DFT results

Q: What does PBEsol give for In₂GaP₂Sb (space group I4̄m2, No. 119) (at 2 GPa)?
A: The lowest ω_opt(Γ) (< 0 if imaginary) is 34.10 cm^-1, the directionally averaged lattice thermal conductivity κL at 300 K is 8.730 W/m·K, the κL perpendicular to c at 300 K is 10.58 W/m·K and the lattice thermal conductivity (κxx + κyy + κzz)/3 at 300 K with one isotope per element is 8.808 W/m·K.

Q: What does HSE06 give for Ca₂MgPd₂ (space group Immm, No. 71) (+2.4% biaxial strain in the (001) plane)?
A: The calculated band gap is 0.00 eV.

Task: estimate the r2SCAN result for TaIr₅ (space group Cmmm, No. 65).
Answer: calculated band gap 0.00 eV

Task: estimate the HSE12s result for ZrCdAg₂ (space group I4̄m2, No. 119).
Answer: N(E) within ~0.2 eV of EF 0.348 states/eV per atom and mean Fermi speed 5.757 10⁵ m/s

Q: What does HISS give for KNaBa2Br6 (space group R3) (-0.75% biaxial strain in the (0001) plane)?
A: The calculated lowest direct bandgap is 6.248 eV.

Q: What does r2SCAN give for ordered Sr₀.₅Ca₀.₅PtGa (space group P3̄m1, No. 164) (on the lattice of SrYPt2Ga2)?
A: The average nearest-neighbor distance is 2.766 Å and the average distance from the Ca site to its 12 nearest neighbors is 3.086 Å.

Q: What does r2SCAN+rVV10 give for BeB₂C₂ (space group Pnnm, No. 58)?
A: The calculated band gap is 1.59 eV.

Task: estimate the SevenNet-0 (machine-learned potential) result for CsPdBr₃ (space group C2/m, No. 12) (remark: doubtful: it relaxed to a cell whose proportions differ from the given one's by over 8%).
Answer: ΔEf -1.07 eV per atom

Q: What does vdW-DF3-opt2 give for In₂Al₅P₃As₄ (space group R3m, No. 160)?
A: The calculated band gap is 0.83 eV.

Task: estimate the SCAN result for AgAu₂In (space group P4/mmm, No. 123).
Answer: N(E) within ~0.4 eV of EF 0.269 states/eV per atom

Q: What does r2SCAN give for YNiC2 (space group Amm2)?
A: The cell volume per atom is 12.1 A^3/atom.

Task: estimate the TPSSh result for MgZn3STe3 (space group R3m).
Answer: calculated band gap 1.94 eV

Q: What does LDA give for SbInS₃ (space group P2₁/m, No. 11)?
A: The ΔEf is -0.50 eV per atom.

Task: estimate the LDA+SOC result for HfPtSe3Te (space group P3m1).
Answer: N(E) within ~0.2 eV of EF 0.238 states/eV per atom

Q: What does PBEsol give for YTiN2 (space group R-3m)?
A: The ΔEf is -1.79 eV per atom.

Task: estimate the PET-OMat-S (machine-learned potential) result for ZrNiCuAl (space group P63mc).
Answer: incompressibility 134 GPa

Task: estimate the SG4 result for BaAl₄Ge₂Si (space group P4/mmm, No. 123) (remark: doubtful: it includes the strain energy of another functional's geometry).
Answer: ΔEf -0.20 eV per atom

Q: What does PBEsol on HSE06 bands with spin–orbit coupling give for ordered Ga₀.₅Al₀.₅N (space group I4̄2d, No. 122) (remark: doubtful)?
A: The 300 K hole mobility μp, avg. over crystal directions is 44.77 cm²/Vs, the μh in the basal plane at 300 K is 44.03 cm²/Vs and the μh (∥ c, 300 K) is 46.25 cm²/Vs.
In the lab, Ga0.5Al0.5N (alloy, wurtzite, P63mc) shows a hole mobility of 2.7 cm²/(V s) (film, 2.2e+17 carriers per cm³, p-type, Mg-doped, on AlN/sapphire template).

Task: estimate the HISS result for B2 CoFe (space group Pm3̄m, No. 221).
Answer: cell volume per atom 11.8 A^3/atom
In the lab, it shows a volume of 11.66 Å³/atom (diffraction).

Task: estimate the optPBE-vdW result for NaAuHPS₄ (space group P1, No. 1).
Answer: ΔEf -0.47 eV per atom

Task: estimate the PET-OMat-S (machine-learned potential) result for MgWSe₄ (space group P2/c, No. 13).
Answer: ΔEf -0.43 eV per atom

Task: estimate the r2SCAN result for fluorite-type FeSi₂ (+1.2% biaxial strain in the (001) plane).
Answer: calculated band gap 0.00 eV
When unstrained FeSi2 (β, Cmce) is measured, the band gap is 0.86 eV (77 K, indirect, optical measurements).

Task: estimate the PBEsol result for Zn2GeSiP4 (space group I-42m).
Answer: Debye temperature from elastic constants 454.5 K

Q: What does HSE06 give for Zr₂CO (space group R3̄m, No. 166) (+1% uniaxial strain along [0001])?
A: The N(E) within ~0.2 eV of EF is 0.233 states/eV per atom, the mean Fermi speed is 7.297 10⁵ m/s, the energy difference ΔE with respect to the unstrained lattice is 1.075 meV/atom and the uniaxial stress (tension positive) is 2.824 GPa.

Q: What does MACE-MPA-0 (machine-learned potential) give for Au₂HgSiTe₄ (space group I4̄2m, No. 121)?
A: The arithmetic mean of the Voigt and Reuss shear moduli is 10.45 GPa, the E_VRH is 28.93 GPa, the elastic stiffness coefficient c11 is 51.40 GPa, the elastic stiffness coefficient c12 is 39.84 GPa, the elastic stiffness coefficient c13 is 36.81 GPa and the elastic stiffness coefficient c33 is 47.38 GPa.

Q: What does SevenNet-0 (machine-learned potential) give for IrPt2Cu (space group Pmmm) (remark: doubtful: it relaxed to a cell whose proportions differ from the given one's by over 8%)?
A: The cell volume per atom is 14.5 A^3/atom.

Task: estimate the PET-OMat-S (machine-learned potential) result for Ir₂CoNiGe₈ (space group I4/mmm, No. 139).
Answer: ΔEf -0.20 eV per atom

Task: estimate the PBEsol result for MgZn₂S₂Se (space group P3m1, No. 156).
Answer: lowest ω_opt(Γ) (< 0 if imaginary) 53.00 cm^-1, mean clamped-ion dielectric constant 5.789 and direction-averaged n(0) 2.406

Q: What does r2SCAN give for Zn₂ScAl₃O₈ (space group R3̄m, No. 166)?
A: The electron effective mass m* is 0.38 mₑ.

Task: estimate the PET-OMAD-S (machine-learned potential) result for tetragonal WO₃ (space group P4/ncc, No. 130) (+3% uniaxial strain along [110]) (remark: without LO-TO splitting).
Answer: highest optical phonon frequency at Γ 1025 cm^-1

Task: estimate the r2SCAN result for TiAl₃ (space group P1̄, No. 2).
Answer: N(E) within ~0.4 eV of EF 0.430 states/eV per atom and ω_max(Γ) of the simulation cell 374.0 cm^-1

Task: estimate the optPBE-vdW result for SrMg₂H₆ (space group P3̄1m, No. 162) (-1.5% biaxial strain in the (11-20) plane).
Answer: lowest ω_opt(Γ) (< 0 if imaginary) 104.1 cm^-1